Computed values

Crystal & Symmetry & Functional & V/N [Å3/atom] & lab value \\
\hline
EuIG (Eu3Fe5O12) & - & r2SCAN+U & 12.3 & volume 12.20 Å³/atom (diffraction) \\
β-GeS2 & P21/c & r2SCAN0 & 27.9 & volume 25.78 Å³/atom (diffraction) \\
orthorhombic Cs2HgSn3S8 & P2_12_12_1, no. 19 & HSEsol & 30.9 & volume 30.25 Å³/atom (293 K, diffraction) \\
tetragonal Be4B & P4/nmm, no. 129 & PBE+D3 & 7.5 & volume 8.00 Å³/atom (diffraction) \\
rock-salt HfN & Fm-3m, no. 225 & revTPSS & 11.6 & volume 11.53 Å³/atom (diffraction) \\
cubic PbF2 & Fm-3m, no. 225 & r2SCAN+D4 & 17.5 & volume 17.38 Å³/atom (diffraction) \\
C15 TaV2 & - & rVV10 & 15.3 & volume 15.29 Å³/atom (diffraction) \\
orthorhombic PdS2 & Pbca, no. 61 & r2SCAN+D3 & 19.0 & volume 18.99 Å³/atom (diffraction) \\
L12 LuPt3 & Pm-3m & rVV10 & 17.6 & volume 16.33 Å³/atom (diffraction) \\
BaFeSi4O10 & P4/ncc & revTPSS & 14.6 & volume 14.19 Å³/atom (diffraction) \\
ZnSe & - & OFR2 & 22.3 & volume 22.76 Å³/atom (diffraction) \\
monoclinic CuP2 & P2_1/c, no. 14 & revPBE & 16.6 & volume 16.14 Å³/atom (diffraction) \\
fcc Ca & - & MS2 & 42.3 & volume 43.93 Å³/atom (298 K, diffraction) \\
Mn5Si3-type Zr5Si3 & P63/mcm & r2SCAN-L & 19.2 & volume 18.71 Å³/atom (diffraction) \\
LiIO3 & P63 & DFT (PBEsol) & 12.9 & volume 13.44 Å³/atom (diffraction) \\
monoclinic Na2CdSnS4 & C2, no. 5 & AM05 & 27.0 & - \\
triclinic NbI5 & P-1, no. 2 & DFT (PBE) & 46.6 & volume 37.95 Å³/atom (diffraction) \\
orthorhombic LaScO3 & - & rev-vdW-DF2 & 13.3 & volume 13.31 Å³/atom (diffraction) \\
cubic Ag3PO4 & P-43n, no. 218 & DFT-LDA & 12.7 & volume 13.68 Å³/atom (diffraction) \\
orthorhombic CaSnO3 & Pnma, no. 62 & HSE06+D3 & 12.0 & volume 12.42 Å³/atom (diffraction) \\
hexagonal VCo3 & P6_3/mmc, no. 194 & PBE0 & 12.6 & VCo3 (P6/mmm): volume 11.21 Å³/atom (diffraction) \\
O'3-NaNiO2 & C2/m & RPBE & 10.7 & volume 9.98 Å³/atom (diffraction) \\
pyrite-type NiSe2 & - & r2SCANh & 18.7 & volume 17.65 Å³/atom (diffraction) \\
Ba2InSbSe5 & Cmc21 & DFT (PBE) & 31.0 & volume 29.56 Å³/atom (153 K, diffraction) \\